{"compound": "hexagonal ZrO", "system": "+1.6% [11̄00] uniaxial strain", "method": "PET-MAD-S 1.6 (machine-learned potential)", "atomic volume [A^3/atom]": 13.1, "observed": "unstrained ZrO (Fm-3m): volume 12.33 Å³/atom (diffraction)"}
{"compound": "orthorhombic ordered MoSi₀.₅Ge₁.₅", "space_group": "Amm2", "method": "PBEsol+DMFT", "largest local d moment surviving at long times in the paramagnet [μB]": 0.065, "max. instantaneous d moment [μB]": 1.700, "ratio of the quasiparticle effective mass to the band mass": 1.064}
{"compound": "monoclinic Na₂CsGd₃S₆", "space_group": "C2/m", "method": "SevenNet-0 (machine-learned potential)", "remark": "without LO-TO splitting", "highest phonon wavenumber at q = 0 (without LO–TO splitting) [1/cm]": 263}
{"compound": "cubic Ti₂Nb", "space_group": "Fd3̄m", "method": "SevenNet-l3i5 (machine-learned potential)", "atomic volume [A^3/atom]": 17.6}
{"compound": "SnSi3Ge6", "space_group": "Cm", "method": "DFT-PBEsol", "min. optical phonon freq. at Γ (imag. as negative) [1/cm]": 62.21}
{"compound": "tetragonal PbSn₂Si₅", "space_group": "P4̄2m", "method": "DFT (LDA)", "remark": "without LO-TO splitting", "highest phonon wavenumber at q = 0 (without LO–TO splitting) [1/cm]": 433}
{"compound": "cubic InSr₃O", "space_group": "Pm3̄m", "method": "vdW-DF3-opt2", "computed band gap E_g [eV]": 0.00}
{"compound": "InTe", "space_group": "R3m", "method": "HSE06+D3(BJ)", "atomic volume [A^3/atom]": 33.6, "observed": "InTe (Fm-3m): volume 29.22 Å³/atom (diffraction)"}
{"compound": "WRhCu2", "space_group": "P4/mmm", "method": "DFT-HSE06", "computed band gap E_g [eV]": 0.00}
{"compound": "tetragonal Zn₂CdS₃", "space_group": "I4̄m2", "system": "biaxial ε_∥ = +0.75%, (001) plane", "method": "PBE0", "computed band gap E_g [eV]": 3.44}
{"compound": "MgTa2O5", "space_group": "Cmcm", "method": "DFT-PBEsol", "E_f [eV/atom]": -2.52}
{"compound": "rhombohedral CdSrAsI", "space_group": "R3̄m", "system": "biaxial ε_∥ = +2%, (0001) plane", "method": "CAM-B3LYP", "remark": "doubtful: the k-mesh, or the interpolation on it, may be too coarse", "computed band gap E_g [eV]": 4.06}
{"compound": "hexagonal AlTaTi₂C₂", "space_group": "P6₃mc", "method": "DFT-PBEsol", "C33 [GPa]": 327.7, "C44 [GPa]": 153.5, "isotropic Poisson ratio (VRH)": 0.193, "v_L (polycrystal) [km s⁻¹]": 7.263, "transverse sound velocity v_t of the polycrystalline aggregate [km s⁻¹]": 4.479, "θ_D^el [K]": 632.4}
{"compound": "monoclinic PtWS₂Se₂", "space_group": "C2/m", "method": "rVV10", "E_f [eV/atom]": -0.28}
{"compound": "trigonal Y₂C", "space_group": "P3̄m1", "method": "DFT-HSE06", "density of states within about 0.2 eV of the Fermi energy [states/eV per atom]": 0.642, "average band velocity magnitude at E_F [10⁵ m/s]": 2.624}
{"compound": "corundum V₂O₃", "system": "under biaxial strain of +2% in the (112̄0) plane, other dimensions fixed", "method": "DFT-r2SCAN", "remark": "doubtful", "min. optical phonon freq. at Γ (imag. as negative) [1/cm]": -272.4}